Calculated properties

rev-vdW-DF2 run on ZrSiC2 [P-6m2] finished: cell volume per atom = 13.4 Å³ per atom
PET-OMat-S (machine-learned potential) run on RuNi3Si8 [C2/m, #12] finished: lowest ω_opt(Γ) (< 0 if imaginary) = 89.45 cm-1
GGA-PBE run on GaAlN2 [P3m1, #156], (0001) biaxial strain, ε = -3.6% finished: cell volume per atom = 10.6 Å³ per atom
GGA-PBEsol run on SnGeO4 [I41md, #109] finished: cell volume per atom = 10.8 Å³ per atom
GGA-PBEsol run on CdZnSe2 [P3m1] finished: formation energy from the elements = -0.58 eV atom⁻¹
r²SCAN run on ZrIr6Ge3Si3 [P-6m2, #187] finished: average DOS within approximately ±0.4 eV of the Fermi level = 0.230 states/eV per atom
GGA-PBEsol run on CaFeO2 [P4/mmm], on the lattice of CaCuO2 finished: average DOS within approximately ±0.2 eV of the Fermi level = 0.458 states/eV per atom, Fermi velocity averaged over the Fermi surface = 3.660 10⁵ m/s, near-E_F spin polarization = -59.19 %, Hill-averaged shear modulus G_H = 79.92 GPa, E_VRH = 195.7 GPa, elastic stiffness constant C11 = 285.6 GPa
GGA-PBEsol run on t-tellurium, (0001) biaxial strain, ε = -1% finished: lowest ω_opt(Γ) (< 0 if imaginary) = 79.84 cm-1
PBE+D3(BJ) run on Ba2AgSb [Fm-3m, #225], (110) biaxial strain, ε = +0.5% finished: strain energy = 0.348 meV atom⁻¹, direction-averaged in-plane stress σ_ip (positive for tension) = 0.314 GPa
r²SCAN run on VWC [Pmn21, #31], ε_[100] = +1.6%, uniaxial finished: average DOS within approximately ±0.2 eV of the Fermi level = 0.508 states/eV per atom
PET-MAD-S 1.6 (machine-learned potential) run on NbP [I41md], -1.5% biaxial strain in the (110) plane finished: strain energy = 8.983 meV atom⁻¹, direction-averaged in-plane stress σ_ip (positive for tension) = -6.087 GPa
rev-vdW-DF2 run on BAs [P63/mmc] (remark: doubtful) finished: cell length c = 7.357 Å
vdW-DF2 run on strontium zirconate [Cm, #8], fixed CaZrO3 cell finished: computed band gap E_g = 3.00 eV
rigid-ion Morse (force field) run on BaAl2ZrO6 [R32], at 8 GPa finished: cell volume per atom = 10.5 Å³ per atom
GGA-PBEsol run on YBiV2O8 [I-4m2, #119], (110) biaxial strain, ε = -3% finished: strain energy = 13.48 meV atom⁻¹, direction-averaged in-plane stress σ_ip (positive for tension) = -5.233 GPa
HSE06 run on Lu4C2TeSe [R3m], on the lattice of In4C2TeSe finished: computed band gap E_g = 0.60 eV
GGA-PBE run on Hf3TiVN5 [Imm2, #44], ε = +2% along [010], all other strain components zero (remark: doubtful) finished: average DOS within approximately ±0.2 eV of the Fermi level = 0.568 states/eV per atom, strain energy = 6.898 meV atom⁻¹, σ_uniaxial (tensile > 0) = 9.917 GPa
LDA run on HfSiC2 [P63mc, #186] finished: computed direct band gap = 0.958 eV
r²SCAN run on MgCeRu2O6 [R32, #155], at 2 gigapascals finished: total magnetic moment per atom = 0.20 μB per atom
r²SCAN run on monoclinic sodium hydroxide, (001)-plane biaxial strain: +2%, cell clamped out of plane finished: computed band gap E_g = 3.62 eV
GLLB-SC run on GeSi5N8 [Pm, #6], ε_[100] = +2%, uniaxial finished: computed band gap E_g = 6.02 eV
LDA run on BaAuTeF [P4/nmm, #129] (remark: without LO-TO splitting) finished: highest Γ-point phonon frequency = 238 cm-1
r²SCAN run on Ti3Nb2Cu5 [P3m1, #156] finished: formation energy from the elements = 0.18 eV atom⁻¹
r²SCAN run on Mg2Cd2SeTe3 [Cm] finished: computed direct band gap = 1.760 eV
GGA-PBEsol run on Ge3Si3N8 [Imm2, #44], (001) biaxial strain, ε = -2% finished: computed direct band gap = 1.999 eV
GGA-PBE run on CrW2CN2 [Amm2, #38] finished: average DOS within approximately ±0.2 eV of the Fermi level = 0.447 states/eV per atom
GFN1-xTB (tight binding) run on Ga4Al2PAs5 [Cm] finished: B_0 = 58 GPa
GGA-PBE run on Ta2WCo9 [R3m, #160] finished: average DOS within approximately ±0.4 eV of the Fermi level = 0.939 states/eV per atom
LDA run on chromium(III) telluride [R-3, #148], ε_[0001] = +1.2%, uniaxial finished: total magnetic moment per atom = 0.01 μB per atom [expt.: unstrained Cr2Te3 (P-31c): net moment 0.8 μB/atom (from magnetisation measurements)]
r²SCAN+D3(BJ) run on MgZnSn2O6 [R3, #146], (0001) biaxial strain, ε = +0.75% finished: computed band gap E_g = 2.57 eV
PET-MAD-S 1.6 (machine-learned potential) run on Zr3NbMo2N6 [Cm, #8], (010) biaxial strain, ε = -0.5% finished: strain energy = 1.033 meV atom⁻¹, direction-averaged in-plane stress σ_ip (positive for tension) = -2.761 GPa
GGA-PBEsol run on In2AlAsSb2 [P3m1, #156], (0001) biaxial strain, ε = +0.8% finished: strain energy = 1.148 meV atom⁻¹, direction-averaged in-plane stress σ_ip (positive for tension) = 0.754 GPa